Computed values

Ga2Al3As3Sb2 (space group Imm2) by hybrid DFT (HSE06) => E_f -0.41 eV atom⁻¹
monoclinic In3GaN2As2 (space group #8), +0.5% biaxial strain parallel to (010) by DFT (PBEsol) => min. optical phonon freq. at Γ (imag. as negative) 43.85 cm-1
cubic Tl3VSe4 (space group #217) by PBEsol+DMFT => maximum long-time d-shell magnetic moment in the paramagnetic phase 0.031 μ_B, max. d-shell μ_inst 1.760 μ_B
rhombohedral Hg3Zn2S4Te (space group #160), at the lattice parameters of Cd3Zn2S4Te by PET-MAD-S 1.6 (machine-learned potential) => min. optical phonon freq. at Γ (imag. as negative) 18.24 cm-1
trigonal LaZrNi2Ge2 (space group #164) by DFT (r2SCAN) => V/N 18.4 Å³/atom
Au2Br3Cl (space group Pm) by HSE06+D3(BJ) => E_f -0.17 eV atom⁻¹
cubic MoNb (space group #227) by DFT (PBEsol) => VRH shear modulus G 78.78 GPa, E_VRH 212.5 GPa, c11 398.9 GPa, c12 152.4 GPa, c44 57.92 GPa, VRH Poisson's ratio 0.349
orthorhombic Pt2GeSi (space group #31) by hybrid DFT (HSE06) (remark: doubtful: it includes the strain energy of another functional's geometry) => E_f -0.70 eV atom⁻¹
tetragonal Sc4TiO4 (space group #87) by MACE-MPA-0 (machine-learned potential) => c44 96.69 GPa, VRH Poisson's ratio 0.273, polycrystalline longitudinal sound velocity 7.772 km s⁻¹, transverse wave speed cT in a polycrystalline solid 4.342 km s⁻¹, θD from elastic constants 622.3 K
tetragonal AgGaSe2 (silver gallium diselenide) (space group #115), at the lattice parameters of AgAlSe2 by DFT (r2SCAN) => calculated electronic band gap 0.36 eV; vs lab value: unstrained AgGaSe2 (I-42d): band gap 1.8 eV (powder, optical band gap)
rhombohedral In3Al4P4As3 (space group #160) by DFT (PBEsol) (remark: without LO-TO splitting) => highest phonon wavenumber at q = 0 (without LO–TO splitting) 444 cm-1
triclinic Hf2S4BrCl3 (space group #1) by HISS => calculated electronic band gap 3.04 eV